First-principles data

Ag3As (silver arsenide) (space group No. 185), under biaxial strain of +4.5% in the (0001) plane, other dimensions fixed; DFT (PBEsol); mean nearest-neighbour distance: 2.719 Å; minimum first-shell distance around As: 2.685 Å; maximum first-shell As–neighbour separation r_max: 3.439 Å
PtFe4 (space group I4/mmm); DFT (PBE); near-Fermi-level density of states (DOS, window half-width ≈ 0.2 eV): 1.037 states/eV per atom; spin polarisation near the Fermi level: -48.85 %; highest spin moment of any atom: 2.744 μ_B
CdBrI, sheet, +1.6% biaxial strain in its plane; PBE0@PBE; computed bandgap: 4.3 eV
Ta3Mo2VC6 (tantalum molybdenum vanadium carbide) (space group No. 6), biaxially strained by -4.5% in the (100) plane; DFT (PBE); atomic volume: 10 Å³ per atom
intermetallic CoCuAl5 (space group No. 8), biaxially strained by -0.5% in the (010) plane; DFT (PBEsol); near-Fermi-level density of states (DOS, window half-width ≈ 0.2 eV): 0.437 states/eV per atom; strain energy per atom: 0.346 meV/atom; mean in-plane stress (negative in compression): -0.652 GPa
intermetallic W2Mo5 (space group No. 12), -1.5% strain along the [001] axis, no transverse cell relaxation; DFT (PBEsol); near-Fermi-level density of states (DOS, window half-width ≈ 0.2 eV): 0.562 states/eV per atom; strain energy per atom: 5.550 meV/atom; axial stress under uniaxial loading (tensile positive): -7.514 GPa
Hf3Se4Te2 (space group No. 164); PBE+D3(BJ); length of lattice vector a: 3.759 Å; unit cell dimension c: 18.84 Å; theoretical density: 7.970 g cm⁻³; mean nearest-neighbour distance: 2.737 Å
WSeS (space group No. 164), +1.2% uniaxial strain parallel to [1-100]; HSE06@PBE; computed bandgap: 1.3 eV [experiment: WSeS (P3m1): optical gap 1.84 eV (film, 1 layer, photoluminescence band centre)]
TiSiO4 (space group Pmma), +2.25% biaxial strain in the (001) plane, other dimensions held; DFT (PBE) (remark: doubtful); me*: 1.42 m0
intermetallic TiTa (space group No. 221); DFT (PBEsol); theoretical density: 11.25 g cm⁻³; mean nearest-neighbour distance: 2.800 Å; length of lattice vector a: 3.233 Å; shortest distance between titanium and a neighbouring atom: 2.800 Å
La3CrSnO8 (lanthanum chromium tin oxide) (space group No. 63); r2SCAN meta-GGA; highest spin moment of any atom: 0.980 μ_B
intermetallic SrMnCu8Ga4 (space group No. 140); DFT (PBE); atomic volume: 15 Å³ per atom
SrZrZn4Sb4 (strontium zirconium zinc antimonide) (space group No. 10), biaxially strained by -1.5% in the (001) plane; PET-OMat-S (machine-learned potential); atomic volume: 25 Å³ per atom
TaWS2Se2 (space group P3m1), -1.5% biaxial strain in the (0001) plane; PBE+D3(BJ); ε⊥ (normal to the (0001) plane): 0.417 %
MnCoTiO4 (manganese cobalt titanium oxide) (space group No. 63); r2SCAN meta-GGA; highest spin moment of any atom: 4.510 μ_B
Li3Co3MnO8 (lithium cobalt manganese oxide) (space group No. 166); PBE+U; formation energy from the elements: -1.8 eV/atom
MnNbBr6 (manganese niobium bromide) (space group No. 162); DFT-LDA (remark: doubtful: it includes the strain energy of another functional's geometry); formation energy from the elements: -1.1 eV/atom
ordered Mg0.5Cd0.25Zn0.25S (space group No. 6); HSE06@PBE; computed bandgap: 3.1 eV
MgZn3O4 (space group Amm2), -2.4% uniaxial strain along [010]; PET-MAD-S 1.6+D3(BJ) (machine-learned potential); atomic volume: 12 Å³ per atom
Ru2CoPtSi8 (ruthenium cobalt platinum silicide) (space group No. 10); DFT-LDA; mean distance d_avg of the 8 nearest atoms from the Pt site: 2.494 Å
WS2 (tungsten sulfide) (space group No. 194), +2% uniaxial strain parallel to [11-20]; GFN1-xTB (tight binding); computed Eg^dir: 2.012 eV [experiment: WS2 (P63/mmc): smallest direct gap 1.97 eV (roughly, as the A exciton's energy, at an unstated temperature, by spectroscopic ellipsometry, on exfoliated multilayer flakes)]
Rb2FBr (space group P4/mbm); DFT (PBE); atomic volume: 32 Å³ per atom
AlTaO4 (aluminum tantalum oxide) (space group No. 36), biaxially strained by +2.25% in the (001) plane; DFT (PBEsol); atomic volume: 12 Å³ per atom [experiment: unstrained AlTaO4 (C2/m): volume 11.73 Å³/atom (diffraction)]
Al3SbAs2 (space group No. 156); DFT (PBE); theoretical density: 3.800 g cm⁻³; mean nearest-neighbour distance: 2.516 Å; length of lattice vector a: 4.170 Å; unit cell dimension c: 10.23 Å; mean distance d_avg of the 4 nearest atoms from the Sb site: 2.631 Å
18R-ZnS (space group R3m), +1.5% biaxial strain in the (0001) plane; DFT (PBE); length of lattice vector a: 3.907 Å; unit cell dimension c: 56.16 Å; theoretical density: 3.923 g cm⁻³; mean nearest-neighbour distance: 2.363 Å; minimum first-shell distance around S: 2.361 Å; maximum first-shell S–neighbour separation r_max: 2.381 Å [experiment: unstrained ZnS (21R, R3m): a = 3.82, c = 65.52 Å; unstrained ZnS (phase not stated): density 4.079 g/cm³ (300 K)]
Ti2MoPtSi4 (titanium molybdenum platinum silicide) (space group No. 6), biaxially strained by +1% in the (001) plane; DFT (PBEsol); atomic volume: 14 Å³ per atom
TiBiRu2O6 (titanium bismuth ruthenium oxide) (space group No. 146); MACE-MPA-0 (machine-learned potential); bulk modulus B0: 186 GPa
rutile TiO2 (space group P42/mnm); r2SCAN+D3(BJ); static dielectric constant: 317 [experiment: static permittivity 173 (rutile, single crystal, along the principal crystal axis)]
intermetallic TiMoAl6 (space group No. 123); PET-MAD-S 1.6 (machine-learned potential); formation energy from the elements: -0.4 eV/atom
intermetallic Co5Pd (space group No. 38), under biaxial strain of +3% in the (001) plane, other dimensions fixed; MEAM (force field); strain energy per atom: 32.30 meV/atom; mean in-plane stress (negative in compression): 13.36 GPa
intermetallic Fe2RhCo (space group No. 65), under biaxial strain of +1.5% in the (100) plane, other dimensions fixed; DFT (PBEsol); total magnetic moment per atom: 2.1 μB/atom
intermetallic CoCu3 (space group No. 166), biaxially strained by -3% in the (11-20) plane; WC; near-Fermi-level density of states (DOS, window half-width ≈ 0.2 eV): 0.662 states/eV per atom; average Fermi velocity: 4.189 10⁵ m/s; spin polarisation near the Fermi level: -48.25 %; highest spin moment of any atom: 1.455 μ_B